Computed values

Within PBEsol, YBO3 (yttrium borate) in R-3c is found to have a cell volume per atom of 11.7 A^3/atom. Experimentally, YBO3 (Cmcm) has a volume of 10.89 Å³/atom (diffraction).
Within EV93, Ni3AgCu2Au2 in R3m is found to have a theoretical band gap of 0.00 eV.
CTe2 (carbon ditelluride) in Pbcn ((001)-plane biaxial strain: +2.4%, cell clamped out of plane) was studied in PET-OMAD-S+D3(BJ) (machine-learned potential), where its average in-plane stress (σxx + σyy)/2 (tensile > 0) equals 0.637 GPa.
Sr2AsBr in R-3m (with the lattice vectors of Sr2AsCl) was studied in SevenNet-l3i5 (machine-learned potential), where its C44 equals 21.05 GPa, its ν (Hill average) equals 0.311, its longitudinal sound speed in the polycrystalline material equals 3.733 km s⁻¹, its polycrystalline shear wave velocity equals 1.953 km s⁻¹ and its Debye temperature (elastic) equals 205.2 K.